Calculated properties

Formula, Symmetry, System, Theory, Result, experiment
Zr2MnZn, "P4/mmm, no. 123", -, AM05, formation enthalpy -0.2 eV/atom, -
Po3Bi2, -, two-dimensional crystal, r2SCAN+D3(BJ), electron affinity (EA) 4.3 eV, -
Y2Ir2AlGa2, "Cm, no. 8", -, MACE-MPA-0 (machine-learned potential), Debye temperature from elastic constants 285.7 K, -
SnBiTe3, P21/m, -, HSE06, calculated VBM–CBM gap 0.0 eV, -
PtGeTe, P213, -, PET-MAD-S 1.6 (machine-learned potential), average volume per atom 21 Å³ per atom, -
LaYCd6, "P4/mmm, no. 123", 1/1 SL, r²SCAN, density of states within about 0.4 eV of the Fermi energy 0.327 states/eV per atom, -
rock salt lead sulphide, -, -, r²SCAN, average volume per atom 27 Å³ per atom, "volume = 25.86 Å³/atom (120 K, diffraction)"
ZnCoPd6, P-6m2, 1 + 1 superlattice, r²SCAN, density of states within about 0.4 eV of the Fermi energy 0.910 states/eV per atom; spin polarization ratio near the Fermi energy -37.54 %; max. atomic spin moment m_s 2.283 Bohr magnetons, -
Ag2ScAlO4, P2/m, 1 + 1 superlattice, PBEsol, formation enthalpy -2.1 eV/atom, -
Ca2Sn4Se3S3, "P2/m, no. 10", 1/1 SL, PET-MAD-S 1.6 (machine-learned potential), formation enthalpy -1.0 eV/atom, -
Ba2SrBi2, P-3m1, -, PET-OMat-S (machine-learned potential), formation enthalpy -0.9 eV/atom, -
BaSrNi6, "R-3m, no. 166", 1/1 SL, PET-OMat-S (machine-learned potential), formation enthalpy 0.0 eV/atom, -
Ga2AlInO4, R-3m, 2 + 2 superlattice, SevenNet-l3i5 (machine-learned potential), formation enthalpy -1.6 eV/atom, -
Ba2TaNbO6, "P4/mmm, no. 123", 1/1 SL, PBEsol, formation enthalpy -3.0 eV/atom, -
Ba4Hg3Ga, "Pmm2, no. 25", -, r2SCAN+D3(BJ)-ATM, density of states within about 0.4 eV of the Fermi energy 0.822 states/eV per atom, -
gamma-molybdenum monocarbide, "P-6m2, no. 187", -, r²SCAN, average volume per atom 10 Å³ per atom, -